First-principles data

tetragonal RhCu₂Zn₃ (P4/mmm, #123) was studied in HISS, where its theoretical band-gap energy equals 0.00 eV.
Measurements on ReSSe (alloy, P-1) find an optical gap of 1.39 eV (exciton peak in optical absorption). Within WC, cubic ReSSe (F-43m, #216) is found to have a theoretical band-gap energy of 0.42 eV.
Experimentally, PtS (P42/mmc) has an optical gap of 0.8 eV (298 K). PtS (P42/mmc) was studied in PBE0, where its theoretical band-gap energy equals 2.29 eV.
Within HSE06, AlB2N3 (P-4m2) (at 1.5 GPa) is found to have a theoretical band-gap energy of 3.54 eV.
Within PBEsol, Ca2AuMg (P4/mmm) is found to have a theoretical band-gap energy of 0.00 eV.
Within LAK, Al3NPAs (Imm2) (+1% uniaxial strain along [010], other dimensions held) is found to have a theoretical band-gap energy of 1.06 eV.
HgZnTe2 (R3m) was studied in PBEsol+U (remark: doubtful: the gap is so narrow that the bands may be crossed or inverted), where its theoretical band-gap energy equals 0.05 eV.
monoclinic K₂NaInI₄ (P2/m, #10) (+1.5% strain along [010], no Poisson relaxation) was studied in AM05, where its theoretical band-gap energy equals 2.83 eV.
Within LAK, monoclinic Ca₃In₃S₃I₂Cl (Cm, #8) is found to have a theoretical band-gap energy of 2.39 eV.
cubic MnPd₂Pb (Fm-3m, #225) (biaxially strained by +2.4% in the (001) plane, cell otherwise fixed) was studied in HSE06, where its theoretical band-gap energy equals 0.00 eV.
rhombohedral Cs₂SnHgBr₆ (R-3, #148) ((0001)-plane biaxial strain: +2.4%) was studied in HSE06, where its theoretical band-gap energy equals 0.92 eV.
trigonal Cd₂Al₂Se₃Te₂ (P-3m1, #164) (in the unit cell of Mg₂Al₂Se₃Te₂) was studied in SCAN, where its theoretical band-gap energy equals 1.21 eV.
orthorhombic V₂Al (Cmcm, #63) (biaxially strained by +3% in the (010) plane, cell otherwise fixed) was studied in HISS, where its theoretical band-gap energy equals 0.00 eV.
Within HSE12, monoclinic Lu₂Se₃ (lutetium sesquiselenide) (C2/c, #15) is found to have a theoretical band-gap energy of 2.38 eV.
Within GW (G0W0@PBEsol), YIn2GaN4 (Pm) is found to have a theoretical band-gap energy of 1.39 eV.
Within HSE06, trigonal TiMo₂Si₂C₅ (P3m1, #156) is found to have a theoretical band-gap energy of 0.00 eV.
Within r2SCAN+rVV10, orthorhombic La₂NiZnSi₂ (Pmm2, #25) is found to have a theoretical band-gap energy of 0.00 eV.
As measured, ZnMoO4 (P2/c) has a band gap of 3.17 eV (powder, diffuse reflectance). Within LC-ωPBE, ZnMoO4 (P2/c) is found to have a theoretical band-gap energy of 9.19 eV.
tetragonal Sc₂InAlN₄ (P4mm, #99) was studied in HSE06, where its theoretical band-gap energy equals 1.29 eV.
AlBN2 (P3m1) (at 4 GPa) was studied in LDA, where its theoretical band-gap energy equals 4.13 eV.
Within HISS, Hg6SSe5 (P3m1) is found to have a theoretical band-gap energy of 0.21 eV.
Within TPSSh, ScIn2AlN4 (P2/m) is found to have a theoretical band-gap energy of 1.65 eV.
Measurements on InN (zincblende, F-43m) at ambient pressure find a band gap of 0.61 eV (direct). cubic indium mononitride (external pressure of 5 GPa) was studied in LDA, where its theoretical band-gap energy equals 0.00 eV.
Within r2SCAN0, InAlO3 (R3m) is found to have a theoretical band-gap energy of 5.06 eV.
In the lab, Mg3CdTe4 (alloy, F-43m) shows a band gap of 2.8 eV (film). Within TPSS, Mg3CdTe4 (P-43m) is found to have a theoretical band-gap energy of 2.09 eV.
orthorhombic HfTa₂NbC₄ (Pmm2, #25) was studied in optB88-vdW, where its theoretical band-gap energy equals 0.00 eV.
Within HSE06, orthorhombic lanthanum orthotantalate (biaxially strained by +3% in the (100) plane, cell otherwise fixed) is found to have a theoretical band-gap energy of 5.02 eV.
trigonal ZrTi₃Sb₂P₂ (P3m1, #156) was studied in r2SCAN+SOC, where its theoretical band-gap energy equals 0.00 eV.
monoclinic InGa₂AlP₃Sb (Cm, #8) was studied in HSE06, where its theoretical band-gap energy equals 1.02 eV.
Within PBEsol, ilmenite nickel titanium trioxide (R-3, #148) (-1.5% axial strain in the [0001] direction) (remark: not the ground state) is found to have a theoretical band-gap energy of 0.79 eV.
Within PBEsol, tetragonal KRb₃Sr₄Bi₄ (I4mm, #107) ((001)-plane biaxial strain: +2.4%) is found to have a theoretical band-gap energy of 0.57 eV.
In the lab, NaAsSe2 (gamma, monoclinic Pc) shows a band gap of 1.87 eV (powder, 300 K, diffuse reflectance). Within r2SCANh, NaAsSe2 (R-3m) is found to have a theoretical band-gap energy of 1.42 eV.